Simulation summary

BeHgS2 (R3m) by WC (remark: doubtful: it includes the strain energy of another functional's geometry) => heat of formation -0.52 eV per atom
MgGa₃ intermetallic (Pm-3m, #221) by mBEEF => DOS within ~0.2 eV of EF 0.344 states/eV per atom
vanadium tantalum niobium carbide VTaNbC₃ (P-3m1, #164) by PET-OMat-S (machine-learned potential) => arithmetic mean of the Voigt and Reuss shear moduli 179.7 GPa, E_VRH 447.0 GPa, C11 522.7 GPa, C12 170.3 GPa, C13 185.0 GPa, C33 487.1 GPa
PbHgTeSe (Cm) by HSE => cell volume per atom 36.7 Å³ per atom
VPd₂Zn intermetallic (P4/mmm, #123) by PET-OMat-S (machine-learned potential) => cell volume per atom 14.3 Å³ per atom
zirconium molybdenum sulfide ZrMoS₄ (R3m, #160) by HSE06+D3(BJ) => calculated bandgap energy 0.00 eV
CuC₂NH₂Br (P-1, #2), biaxially strained by -1.2% in the (010) plane by rVV10 (remark: without LO-TO splitting) => maximum zone-center phonon frequency (no LO-TO splitting) 3110 1/cm
Ag2InGaO4 (P-3m1) by WC => calculated smallest direct gap 1.174 eV
BaMnSO (P2₁/m, #11), keeping the BaCoSO lattice by GGA-PBEsol => largest normal-mode wavenumber at the simulation cell's Brillouin-zone center 641.2 1/cm
Cs₂AgInCl₆ double perovskite by r²SCAN => D_calc 4.002 g/cm^3, mean distance to the closest neighbouring atom 2.793 Å, lattice constant a 10.52 Å, average distance from Cs to its 12 nearest neighbors 3.720 Å; vs observed: a = 10.47 Å (cubic double perovskite (elpasolite), 300 K, powder XRD)
ordered Zn₀.₂₅Cd₀.₇₅Te (P3m1, #156) by HSE => calculated smallest direct gap 1.564 eV
RbAuH₂I₄ (I222, #23) by GGA-PBEsol => lowest ω_opt(Γ) (< 0 if imaginary) 10.77 1/cm, average electronic part of the relative permittivity 4.745, isotropically averaged refractive index n(λ → ∞) 2.178
cubic SrTiO₃, shear strain of +1.12% between the [110] and [001] directions by GGA-PBEsol => ΔE vs. the undeformed cell 0.558 meV per atom, shear stress σs 1.280 GPa
calcium zinc nitride Ca₂ZnN₂ (C2/m, #12) by r²SCAN => cell volume per atom 16.3 Å³ per atom; vs observed: Ca2ZnN2 (I4/mmm): volume 16.26 Å³/atom (diffraction)
Heusler VRu₂Ga by SCAN => DOS within ~0.2 eV of EF 0.128 states/eV per atom
TiGaAl₂ intermetallic (I4/mmm, #139) by HSE => cell volume per atom 15.7 Å³ per atom